monoclinic intermetallic Ti2Ta (P2_1/m), Ag atom occupying a Ti lattice site (Ag_Ti) (site 1 of 8), 1 of 32 replaced | hybrid DFT (HSE06) (remark: doubtful: the cells may differ in a second way, such as a distortion that only some of them made, so their differences needn't come from the stated change) | substitution energy: 0.40 eV
Mg3YNi8 (R3m), Ca substituting for Mg (next to 4 Mg and 12 Ni), 1 in 12 | vdW-DF (remark: doubtful: it includes the strain energy of another functional's geometry) | substitution energy: -0.13 eV
orthorhombic intermetallic Sr2Au (Pnnm), neutral Sr self-interstitial (Sr_i), cell size N_atoms = 24 | HSE12s | density of states within about 0.4 eV of the Fermi level: 0.658 states/eV per atom
monoclinic Ag2SiTe3 (P2_1/c), neutral Si self-interstitial (Si_i), cell size N_atoms = 24 | RS-DDH | calculated widest gap near the Fermi level: 0.329 eV | calculated gap between filled and empty levels: 0.329 eV
SrIrGe2 (C2/c) | r2SCAN+SOC | density of states within about 0.4 eV of the Fermi level: 0.448 states/eV per atom
hexagonal Zr4AlC2Sb (P-6m2), neutral Sb vacancy (V_Sb), cell size N_atoms = 32 | HSE12s | density of states within about 0.4 eV of the Fermi level: 0.391 states/eV per atom
tetragonal SrTiO3 (I4/mcm), Ag atom occupying a Ti lattice site (Ag_Ti), 1 of 8 replaced | BEEF-vdW | substitution energy: 11.08 eV
tetragonal calcium silicide (CaSi3) (I4/mmm), Bi atom occupying a Si lattice site (Bi_Si) (site 2 of 2), 1 of 48 replaced | DFT (r2SCAN) | density of states within about 0.4 eV of the Fermi level: 0.309 states/eV per atom
CsRbBr2F2 (I4mm), (100) surface, 10.4 Å film | hybrid DFT (HSE06) | calculated smallest direct gap: 3.389 eV
Cs3Au2I (C2/c) | DFT (PBEsol) (remark: doubtful) | hole mass (harmonic mean over directions): 1.207 m_e
monoclinic intermetallic Co2Ni3Al2 (C2/m) | PET-OMat-S (machine-learned potential) | formation energy: -0.34 eV/atom
tetragonal yttrium nickel silicide (YNi3Si3) (I4/mmm), Cu atom occupying a Ni lattice site (Cu_Ni) (5-fold site), 1 of 12 replaced | MACE-MPA-0 (machine-learned potential) | substitution energy: 1.04 eV
Ge2Si3 (I41), Ga substituting for Si (next to 1 Ge and 3 Si), 1 in 24 | SCAN+rVV10 (remark: doubtful: it includes the strain energy of another functional's geometry) | substitution energy: 0.60 eV
tetragonal calcium magnesium germanide (CaMgGe) (P4/nmm), P atom occupying a Ge lattice site (P_Ge), 1 of 8 replaced | SevenNet-l3i5 (machine-learned potential) | substitution energy: -0.85 eV
tetragonal RbKNaReO4 (I-4) | DFT (r2SCAN) (remark: doubtful) | hole mass (harmonic mean over directions): 7.316 m_e
tetragonal CaB2C2 (I4/mcm) | DFT (r2SCAN) (remark: doubtful: two programs disagree under PBEsol) | electron effective mass: 0.64 m_e
monoclinic intermetallic Co4PtNi8 (C2/m), (100) face, d_slab = 3.9 Å | DFT (PBEsol) | surface energy: 2.82 J/m2
tetragonal intermetallic Hf2Ga2Al (P4/mbm), neutral Ga vacancy (V_Ga), cell size N_atoms = 40 | DFT (PBEsol) | density of states within about 0.4 eV of the Fermi level: 0.472 states/eV per atom
tetragonal intermetallic TaRh2Ni (P4/mmm), neutral Rh vacancy (V_Rh), cell size N_atoms = 32 | HISS | density of states within about 0.4 eV of the Fermi level: 0.426 states/eV per atom
trigonal barium iridium oxide (Ba4Ir2O9) (P-3m1) | DFT (PBEsol) | volume: 15.6 Å³/atom
triclinic Na2MnP2O7 (P-1) | HSE03 | calculated widest gap near the Fermi level: 4.692 eV | calculated gap between filled and empty levels: 4.692 eV | largest spin moment on one atom: 4.459 μB
monoclinic Sn2Ge7Si3 (Cm), Al atom occupying a Sn lattice site (Al_Sn) (next to 3 Ge and 1 Si), 1 of 6 replaced | DFT (r2SCAN) | substitution energy: -0.32 eV
orthorhombic barium indium arsenide (BaInAs) (Pnma) | DFT (r2SCAN) | density: 5.618 g/cm³ | mean distance to the nearest neighbour: 2.894 Å | lattice constant a: 7.933 Å | lattice constant b: 5.075 Å | lattice constant c: 9.606 Å | mean distance from As to its 2 nearest neighbours: 2.766 Å
4H-SnS2 (P63mc) | HISS | calculated widest gap near the Fermi level: 2.555 eV | calculated gap between filled and empty levels: 2.555 eV [measured: band gap 2.22 eV (4-layer polytype, optical absorption)]
rhombohedral intermetallic Y3Cu2Ga7 (R-3m) | r2SCAN+SOC | density of states within about 0.4 eV of the Fermi level: 0.316 states/eV per atom
triclinic MgGaAlSe3Te (P1) | hybrid DFT (HSE06) | shear modulus (Hill average): 19.51 GPa | Young's modulus (Hill average): 49.48 GPa | Poisson's ratio (Hill average): 0.268 | longitudinal speed of sound in a polycrystal: 3.818 km/s | transverse speed of sound in a polycrystal: 2.148 km/s | elastic Debye temperature: 236.5 K
tetragonal Cs2TeI4 (I4/mmm) | DFT (PBEsol) | hole mass (harmonic mean over directions): 3.461 m_e | shear modulus (Hill average): 4.69 GPa | Young's modulus (Hill average): 11.68 GPa | elastic constant C11: 14.66 GPa | elastic constant C12: 4.31 GPa
tetragonal intermetallic Ba8La (I4/mmm) | WC | density of states within about 0.4 eV of the Fermi level: 1.399 states/eV per atom
La2MnIr3Si4 (C222), As substituting for Si (site 3 of 3), 1 in 12 | hybrid DFT (HSE06) (remark: doubtful) | substitution energy: -0.42 eV
monoclinic Sr2GeO4 (P2_1/c), Fe atom occupying a Ge lattice site (Fe_Ge), 1 of 4 replaced | rSCAN | net spin moment of the cell: 4 μB | largest spin moment on one atom: 3.094 μB
monoclinic In2Ga3N3As2 (Cm), (010) face, d_slab = 3.6 Å | DFT (PBEsol) | ionization potential: 5.28 eV
rhombohedral scandium indium aluminum nitride (Sc3In2Al2N7) (R-3m) | DFT (PBEsol) (remark: doubtful) | static dielectric constant: 36.8